DFT results

According to HSE06, Ce1 Cs2 S3 (Cmc2_1, #36) has a calculated minimum direct band gap of 2.34 eV. At the PBE level, Cd2 Y1 (I4/mmm, #139) shows a crystallographic density Dx of 7.05 g cm⁻³, a decomposition energy (negative if stable) of 91 meV/atom, an E_coh per atom of 2.15 eV atom⁻¹ and a D(EF) of 0.71 per eV per atom. At the r2SCAN+rVV10 level, Hf4Al3 (P6/mmm) shows a calculated band gap Eg of 0.00 eV. According to LDA, In1 Mg2 Pd1 (F-43m, #216) has a V/N of 17.3 Å^3/atom. At the PBEsol, at 300 K with vibrations level, Ag1 Li1 (Pnma, #62) shows a PBEsol volume at room temperature including vibrational effects of 16.08 Å^3/atom. Experimentally, Ag1 Li1 (Pm-3m) has a volume of 15.90 Å³/atom (diffraction). According to r2SCAN, N1 Pb1 Sr3 (Pm-3m, #221) has a minimum ħω_p over polarizations of 2.52 eV, a solar absorptivity of a planar surface of 67 %, a plasmonic figure of merit −ε′/ε″ at 633 nm of 0.00 and a reflectance R at λ = 633 nm of 12 %. According to r2SCAN, Al1 Ir3 Sc2 Zr4 (P4/mbm, #127) has an E_f of -0.69 eV atom⁻¹. At the r2SCAN level, Cu1 Li1 Zn2 (P4/mmm, #123) shows a total magnetic moment per atom of 0.00 μ_B/atom. According to r2SCAN, Ac1 I1 Sn1 Th1 (R3m, #160) has a crystallographic density Dx of 8.01 g cm⁻³, a decomposition energy (negative if stable) of 255 meV/atom, an E_coh per atom of 4.33 eV atom⁻¹ and a D(EF) of 0.58 per eV per atom. At the r2SCAN+rVV10 level, Ba1 Na2 Ni1 Si3 (Cmcm, #63) shows a total magnetic moment per atom of 0.00 μ_B/atom. At the r2SCAN level, Ag3 Sn1 (P6_3/mmc, #194) shows a total magnetic moment per atom of 0.00 μ_B/atom. At the HSE06 level, Ag1 Al1 Po2 (I-42d, #122) shows a calculated minimum direct band gap of 0.58 eV and a crystallographic density Dx of 6.74 g cm⁻³. According to PBEsol, CsLiCl2 (P4/nmm) has a fraction of the positive thermal expansion canceled by negative-Grüneisen modes at room temperature (PBEsol) of 2 % and a (∂T/∂P)_S at room temperature from PBEsol of 29.1 K/GPa. According to r2SCAN, RbBC7 (P-6m2) has a total magnetic moment per atom of 0.00 μ_B/atom. At the BEEF-vdW level, Au1 Li1 Zn2 (Fm-3m, #225) shows an E_f of -0.33 eV atom⁻¹. According to r2SCAN, B4 Hf1 Ta1 (Immm, #71) has an E_f of -0.88 eV atom⁻¹. At the r2SCAN+rVV10 level, F6 Si1 Tl2 (P-3m1, #164) shows a crystallographic density Dx of 6.89 g cm⁻³ and an E_coh per atom of 4.55 eV atom⁻¹. Experimentally, F6 Si1 Tl2 (Fm-3m) has a density of 5.72 g/cm³. According to r2SCAN, NiSbS (P213) has a V/N of 17.4 Å^3/atom. As measured, it has a volume of 17.41 Å³/atom (diffraction). According to r2SCAN, La1 Ni2 P2 (I4/mmm, #139) has a crystallographic density Dx of 6.59 g cm⁻³, an E_coh per atom of 5.06 eV atom⁻¹ and a D(EF) of 0.611 per eV per atom. According to r2SCAN, TiPtSi (Pnma) has a width of the photon-energy interval showing hyperbolic behaviour of 0.00 eV, a CIELAB chroma of 1, a L* value of 77, a redness (a*) of 1, a b* of 1 and a solar absorptivity of a planar surface of 45 %. At the r2SCAN, for the best-conducting or the mean polarisation level, Ac2 In4 Ir1 Tl4 (P4/mmm, #123) (wavelength: 633, thickness: 10) shows an energy ħω_pl of the lowest plasma resonance (highest-conductivity or mean polarisation) of 11.21 eV. At the r2SCAN level, Li1 O4 Re1 (I4_1/a, #88) (remark: without LO-TO splitting) shows a highest Γ-point phonon frequency of 987 cm⁻¹. At the PBEsol, harmonic level, Ge2 W1 (Pnma, #62) (element: Ge) shows a lowest Γ-point optical phonon frequency (PBEsol, negative if imaginary) of 99 cm⁻¹, a GGA-PBEsol frequency of the top Gamma-point phonon excluding the LO shift of 285 cm⁻¹, a PBEsol frequency of the softest cell-doubling mode (negative values denote imaginary modes) of 62 cm⁻¹, a largest imaginary phonon frequency from PBEsol (shown as negative, 0 if none) of 0 cm⁻¹, a highest phonon frequency calculated with PBEsol of 287 cm⁻¹ and an average phonon frequency (PBEsol) of 188 cm⁻¹. According to r2SCAN+rVV10, Ba1 H2 Rh1 (Cmcm, #63) has a current spin polarization (I_maj − I_min)/(I_maj + I_min) of -17 %, a square root of the Fermi-surface average of v_F² of 5.21 10⁵ m/s, a minimum plasma frequency over all directions of 0.77 eV, a product of bulk resistivity and electron mean free path of 35.4 10⁻¹⁶ Ω m², a resistivity times electron mean free path along the axis where the product is smallest of 13.6 10⁻¹⁶ Ω m² and a ρλ figure of merit along the least favorable axis of 272.3 10⁻¹⁶ Ω m².